## Fe3Cu (space group P63/mmc)
BEEF-vdW results
remark: doubtful: it includes the strain energy of another functional's geometry
formation energy: 0.23 eV atom⁻¹

## KZn4As3 (space group P4/mmm, no. 123)
TPSS results
remark: doubtful: it includes the strain energy of another functional's geometry
formation energy: -0.26 eV atom⁻¹

## ordered Cd0.5Hg0.5O (space group I-42d, no. 122)
WC results
remark: doubtful: it includes the strain energy of another functional's geometry
formation energy: -0.77 eV atom⁻¹

## PbInAsSe (space group R3m)
LDA results
remark: doubtful: it includes the strain energy of another functional's geometry
formation energy: -0.12 eV atom⁻¹

## NaCd2InSe4 (space group I-42m, no. 121)
GGA-PBEsol results
formation energy: -0.65 eV atom⁻¹

## CuInSbO4 (space group Imma, no. 74)
SevenNet-0 (machine-learned potential) results
formation energy: -1.07 eV atom⁻¹

## gallium selenide (GaSe) (space group F-43m, no. 216)
r²SCAN+D3(BJ) results
formation energy: -0.18 eV atom⁻¹
experimental value: GaSe (P-6m2): formation enthalpy -159 kJ/mol (298 K)

## Hg4SnSe2Te3 (space group R-3m, no. 166)
optPBE-vdW results
formation energy: -0.09 eV atom⁻¹

## lithium orthoantimonate (Li3SbO4) (space group I4/mmm, no. 139)
RPA@r²SCAN results
remark: doubtful: it includes the strain energy of another functional's geometry
formation energy: -1.99 eV atom⁻¹

## Fe5CoPt6 (space group Immm, no. 71)
SevenNet-l3i5 (machine-learned potential) results
formation energy: -0.24 eV atom⁻¹

## Nb3Ti4Ge4 (space group Immm, no. 71)
SevenNet-l3i5 (machine-learned potential) results
formation energy: -0.46 eV atom⁻¹

## Li6AsBi (space group P-6m2)
LDA results
formation energy: -0.65 eV atom⁻¹

## Cu2HgSiO4 (space group Pmn21, no. 31)
GGA-PBEsol results
formation energy: -1.24 eV atom⁻¹

## TaRh2 (space group Immm)
GGA-PBEsol results
formation energy: -0.41 eV atom⁻¹

## TaSn2 (space group P6222, no. 180)
GGA-PBEsol results
formation energy: 0.01 eV atom⁻¹

## ThSnS3 (space group P21/m)
MACE-MPA-0 (machine-learned potential) results
formation energy: -1.33 eV atom⁻¹

## Ni2PtMn (space group Pmmm, no. 47)
GGA-PBEsol results
formation energy: -0.07 eV atom⁻¹

## Ag2CdSiSe2Te2 (space group Fmm2, no. 42)
GGA-PBEsol results
formation energy: -0.20 eV atom⁻¹

## Ti2Al2WRu3 (space group P4mm, no. 99)
RPA@r²SCAN results
formation energy: -0.48 eV atom⁻¹

## Ga3Al2N3P2 (space group Cm, no. 8)
TPSS results
remark: doubtful: it includes the strain energy of another functional's geometry
formation energy: -0.55 eV atom⁻¹

## Pb4CdSe2Te3 (space group R3m, no. 160)
rSCAN results
remark: doubtful: it includes the strain energy of another functional's geometry
formation energy: -0.40 eV atom⁻¹

## V5CuOs4 (space group P4/mmm, no. 123)
AM05 results
remark: doubtful: it includes the strain energy of another functional's geometry
formation energy: -0.13 eV atom⁻¹

## PtPd3Ge4 (space group Pm, no. 6)
SevenNet-l3i5 (machine-learned potential) results
formation energy: -0.47 eV atom⁻¹

## AgPbSBr (space group P4/nmm, no. 129)
mBEEF results
remark: doubtful: it includes the strain energy of another functional's geometry
formation energy: -0.27 eV atom⁻¹